sodium magnesium antimonide NaMgSb [#216]
functional: DFT (LDA)
remark: without LO-TO splitting
ω<sub>max</sub>(Γ): 210 cm^-1

CaAl2S4 [R-3m]
functional: vdW-DF3-opt2
remark: without LO-TO splitting
ω<sub>max</sub>(Γ): 574 cm^-1

SbSeBr [#11]
functional: DFT (LDA)
remark: without LO-TO splitting
ω<sub>max</sub>(Γ): 212 cm^-1

intermetallic CoPt [#129]
functional: SevenNet-0 (machine-learned potential)
remark: without LO-TO splitting
ω<sub>max</sub>(Γ): 197 cm^-1

SrCuAgGeS3Se [P1]
functional: DFT (PBEsol)
remark: without LO-TO splitting
ω<sub>max</sub>(Γ): 382 cm^-1

ordered Mg<sub>0.8</sub>Zn<sub>0.2</sub>O [#87]
functional: rigid-ion Morse (force field)
remark: without LO-TO splitting
ω<sub>max</sub>(Γ): 609 cm^-1

intermetallic Hf<sub>2</sub>RhCu<sub>3</sub> [#99]
functional: DFT (PBEsol)
remark: without LO-TO splitting
ω<sub>max</sub>(Γ): 206 cm^-1

calcium oxide CaO [#194], +1.5% (0001) biaxial strain, out-of-plane dimension fixed
functional: DFT (r2SCAN)
remark: without LO-TO splitting
ω<sub>max</sub>(Γ): 521 cm^-1
lab value: unstrained CaO (Fm-3m): highest zone-centre phonon 295 cm⁻¹ (infrared dielectric response)

intermetallic BaPtZn<sub>2</sub> [#166]
functional: hybrid DFT (HSE06)
remark: without LO-TO splitting
ω<sub>max</sub>(Γ): 181 cm^-1

barium strontium molybdenum oxide BaSrMo<sub>2</sub>O<sub>8</sub> [#6], +1.6% (100) biaxial strain, out-of-plane dimension fixed
functional: PET-OMAD-S (machine-learned potential)
remark: without LO-TO splitting
ω<sub>max</sub>(Γ): 895 cm^-1
lab value: unstrained BaSrMo2O8 (alloy, I41/a): highest zone-centre phonon 892 cm⁻¹ (FT-Raman)

wurtzite CdTe, (11-20)-plane biaxial strain: +2%
functional: PBEsol+D3(BJ)
remark: without LO-TO splitting
ω<sub>max</sub>(Γ): 160 cm^-1
lab value: unstrained CdTe (F-43m): highest zone-centre phonon 141 cm⁻¹ (Raman scattering)

intermetallic Au<sub>2</sub>AgZn [#225], at 16 GPa
functional: DFT (PBEsol)
remark: without LO-TO splitting
ω<sub>max</sub>(Γ): 198 cm^-1

TiPtSe<sub>3</sub>Te [#156], at the lattice parameters of HfPtSe<sub>3</sub>Te
functional: HSE06+D3(BJ)
remark: without LO-TO splitting
ω<sub>max</sub>(Γ): 285 cm^-1

α-V2O5 [Pmmn], +4.5% uniaxial strain along [010], other dimensions held
functional: hybrid DFT (HSE06)
remark: doubtful: it relaxed to a cell whose proportions differ from the given one's by over 8%; without LO-TO splitting
ω<sub>max</sub>(Γ): 1133 cm^-1
lab value: unstrained V2O5 (Pmmn): highest zone-centre phonon 992 cm⁻¹ (Raman spectroscopy)

Hg2Zn3Se4Te [R3m], at 4 GPa
functional: DFT (PBEsol)
remark: without LO-TO splitting
ω<sub>max</sub>(Γ): 247 cm^-1

intermetallic VFe<sub>2</sub>Cu [#119], at the lattice parameters of VCuPd<sub>2</sub>
functional: DFT (r2SCAN)
remark: doubtful; without LO-TO splitting
ω<sub>max</sub>(Γ): 232 cm^-1

barium copper oxide BaCu<sub>2</sub>O<sub>2</sub> [#141], +6.75% [001]/[100] shear strain
functional: DFT (r2SCAN)
remark: without LO-TO splitting
ω<sub>max</sub>(Γ): 614 cm^-1

intermetallic Ti<sub>3</sub>Mo<sub>3</sub>IrAl [#146]
functional: DFT (PBEsol)
remark: without LO-TO splitting
ω<sub>max</sub>(Γ): 340 cm^-1

Ba<sub>5</sub>Sb<sub>2</sub>OSe [#123]
functional: AM05
remark: without LO-TO splitting
ω<sub>max</sub>(Γ): 236 cm^-1

intermetallic TiTa<sub>2</sub>Ru [#139]
functional: PET-MAD-S 1.6 (machine-learned potential)
remark: without LO-TO splitting
ω<sub>max</sub>(Γ): 258 cm^-1

intermetallic Ca<sub>2</sub>HgPb [#225], at the lattice parameters of Ca<sub>2</sub>HgGe
functional: DFT (PBEsol)
remark: without LO-TO splitting
ω<sub>max</sub>(Γ): 200 cm^-1

full-Heusler FeCo<sub>2</sub>In
functional: hybrid DFT (HSE06)
remark: without LO-TO splitting
ω<sub>max</sub>(Γ): 227 cm^-1

intermetallic Ni<sub>2</sub>Cu<sub>2</sub>Al [#139], (001)-plane biaxial strain: +1%
functional: PET-OMat-S (machine-learned potential)
remark: without LO-TO splitting
ω<sub>max</sub>(Γ): 322 cm^-1

normal spinel MgAl<sub>2</sub>O<sub>4</sub>
functional: r²SCAN+D3(BJ)
remark: without LO-TO splitting
ω<sub>max</sub>(Γ): 778 cm^-1
lab value: highest zone-centre phonon 768 cm⁻¹ (cubic spinel, single crystal, confocal Raman)

NaPdO6Br [P312]
functional: DFT (LDA)
remark: without LO-TO splitting
ω<sub>max</sub>(Γ): 673 cm^-1

ordered PbSe<sub>0.8</sub>Te<sub>0.2</sub> [#12], +1.5% [001] uniaxial strain, lateral dimensions fixed
functional: GFN1-xTB (tight binding)
remark: without LO-TO splitting
ω<sub>max</sub>(Γ): 176 cm^-1

intermetallic TaPd [#129], (001)-plane biaxial strain: +3%
functional: HISS
remark: without LO-TO splitting
ω<sub>max</sub>(Γ): 198 cm^-1

Ga<sub>3</sub>AlSb<sub>2</sub>As<sub>2</sub> [#25]
functional: DFT (PBEsol)
remark: without LO-TO splitting
ω<sub>max</sub>(Γ): 345 cm^-1

magnesium cadmium sulfide MgCd<sub>2</sub>S<sub>3</sub> [#71], +3% [010]/[001] shear strain
functional: DFT (PBEsol)
remark: without LO-TO splitting
ω<sub>max</sub>(Γ): 257 cm^-1

AlIn<sub>3</sub>P<sub>2</sub>AsSb [#1], +2% [010] uniaxial strain, lateral dimensions fixed
functional: DFT (PBEsol)
remark: without LO-TO splitting
ω<sub>max</sub>(Γ): 392 cm^-1

copper zinc aluminum selenide CuZn<sub>2</sub>AlSe<sub>4</sub> [#121]
functional: DFT (PBEsol)
remark: without LO-TO splitting
ω<sub>max</sub>(Γ): 345 cm^-1

magnesium phosphide MgP<sub>4</sub> [#14]
functional: DFT (r2SCAN)
remark: without LO-TO splitting
ω<sub>max</sub>(Γ): 491 cm^-1